C6H4CdN4S2 (P21/m), hole carriers by HSE06 with spin–orbit coupling → Seebeck coefficient (1e+18 cm⁻³ doping, 900 K) 768 μV K⁻¹, Seebeck coefficient (1e+19 cm⁻³ doping, 900 K) 570 μV K⁻¹, Seebeck coefficient (1e+20 cm⁻³ doping, 900 K) 372 μV K⁻¹, Seebeck coefficient (1e+21 cm⁻³ doping, 900 K) 173 μV K⁻¹
Mg2CdZnS4 (I-42m), at 300 K by r2SCAN → lattice thermal conductivity along the a axis within a single 100 nm grain 5.4 W/(m·K), κL along b in a single 100 nm grain 5.4 W/(m·K), κL along c in a single 100 nm grain 3.0 W/(m·K)
Ca2NbWN5 (Cmc21), absolute temperature 600 K by r2SCAN → median group velocity of heat-carrying phonons along the direction of highest thermal conductivity 2.3 km/s, median relaxation time of heat-carrying phonons along the highest-κ direction 1.9 ps
Sr2AlO3F (P4/nmm), holes by r²SCAN with spin–orbit coupling → Seebeck coefficient (1e+18 cm⁻³ doping, 300 K) 596 μV K⁻¹, Seebeck coefficient (1e+19 cm⁻³ doping, 300 K) 397 μV K⁻¹, Seebeck coefficient (1e+20 cm⁻³ doping, 300 K) 200 μV K⁻¹, Seebeck coefficient (1e+21 cm⁻³ doping, 300 K) 39 μV K⁻¹
YPdIn (P-62m) by r2SCAN → rms vibrational amplitude of yttrium along a single axis at T = 298 K 0.093 angstrom, rms vibrational amplitude of palladium along a single axis at T = 298 K 0.097 angstrom, rms vibrational amplitude of indium along a single axis at T = 298 K 0.095 angstrom
cubic GeTe (Fm-3m), Ge 3d level, reference: germanium, in space group 227 by r2SCAN → binding energy relative to the valence band maximum 29.73 eV, binding energy shift ΔEB 0.37 eV, initial-state component of the XPS chemical shift 0.71 eV, relaxation contribution to the binding energy shift -0.35 eV
BaLa2Cr2O7 (I4/mmm) by r²SCAN+U → specific heat capacity at constant volume cV (T = 298 K) 0.384 J/g·K
chalcopyrite ZnGeAs2 (I-42d) by r2SCAN → high-frequency dielectric constant 13.6, vibrational part of the static dielectric constant 1.56, refractive index n 3.68, birefringence 0.077, optical reflectivity at photon energies below Eg 0.328, electronic polarizability αe 17.4 Å³ per formula unit [expt.: refractive index 3.5 (experimental value quoted from a compilation)]
MnAu2F8 (P21/c) by HSE06 → high-frequency dielectric constant 2.80, refractive index n 1.67, birefringence 0.279, optical reflectivity at photon energies below Eg 0.064, electronic polarizability αe 14.5 Å³ per formula unit
Pb3SnTe4 (Pm-3m), hole carriers by HSE06 with spin–orbit coupling → Seebeck coefficient (1e+18 cm⁻³ doping, 300 K) 13 μV K⁻¹, Seebeck coefficient (1e+19 cm⁻³ doping, 300 K) 41 μV K⁻¹, Seebeck coefficient (1e+20 cm⁻³ doping, 300 K) 46 μV K⁻¹, Seebeck coefficient (1e+21 cm⁻³ doping, 300 K) 42 μV K⁻¹
GaSe2 (P-1) by HSE06 → high-frequency dielectric constant 5.93, refractive index n 2.44, birefringence 0.430, optical reflectivity at photon energies below Eg 0.175, electronic polarizability αe 11.9 Å³ per formula unit
AgZnAlF6 (P-31c) by r2SCAN → Ag phonon band center 82 cm⁻¹, Zn phonon band center 188 cm⁻¹, Al phonon band center 452 cm⁻¹, F phonon band center 315 cm⁻¹